crystal & space group & system & method & remark & result & experimental value \\
\hline
AgCs5Se3 & P-62m, #189 & - & PBE & - & computed electronic band gap 0.88 eV & - \\
α-NaS & - & +3% uniaxial strain along [11-20], other dimensions held & PET-MAD-S 1.6 (machine-learned potential) & - & energy relative to the unstrained structure 3.369 meV/atom; applied uniaxial stress (σ > 0 for tension) 1.601 GPa & - \\
PdFe & Pm-3m & - & EAM (force field) & not the ground state; without LO-TO splitting & highest Γ-point phonon frequency 226 1/cm & - \\
Pb2TiSnO6 & Pmm2 & -1.5% biaxial strain in the (001) plane & SevenNet-l3i5 (machine-learned potential) & - & energy relative to the unstrained structure 0.232 meV/atom; average in-plane stress (tensile positive) 1.403 GPa & - \\
ordered Hf0.5Zr1.5MoN3 & P-3m1, #164 & -0.5% biaxial strain in the (11-20) plane & PET-MAD-S 1.6 (machine-learned potential) & - & V/N 11.6 Å3/atom & - \\
V2CoCsO7 & P2/c, #13 & - & r2SCAN & - & net spin moment 0.00 μB/atom & - \\
ordered Si0.5Ge2.5P4 & Pm, #6 & at 3 GPa & HSE06 & - & computed electronic band gap 0.36 eV & - \\
Zn6TiSrGe3 & P-6, #174 & - & PBEsol & - & density of states N(E) averaged over approximately EF ± 0.4 eV 0.355 states/eV per atom & - \\
ZrPCl & P3m1, #156 & - & LDA & - & static dielectric constant κ 21.3 & - \\
L12 In3Y & - & - & SCAN & doubtful: it includes the strain energy of another functional's geometry & ΔEf -0.62 eV/atom & - \\
SiSe2 & Pa-3, #205 & - & PBE+D3(BJ) & - & V/N 19.1 Å3/atom & SiSe2 (Ibam): volume 28.28 Å³/atom (diffraction) \\
Sn3VS8 & P2/m, #10 & -2.4% uniaxial strain along [010] & r2SCAN & - & computed electronic band gap 0.00 eV & - \\
ordered Ge0.625Si0.375 & P3m1, #156 & +1.5% biaxial strain in the (0001) plane & LDA & without LO-TO splitting & highest Γ-point phonon frequency 403 1/cm & - \\
Bi2NdLa & R-3m, #166 & +1.5% biaxial strain in the (0001) plane & PBE & - & perpendicular strain ε⊥ along the (0001) normal -1.685 % & - \\
WHfCSi & R3m, #160 & - & PET-OMat-S (machine-learned potential) & - & ΔEf -0.30 eV/atom & - \\
GeGa2Sb2Se7 & P3m1, #156 & - & HSE06 & - & computed min. direct gap 0.767 eV & - \\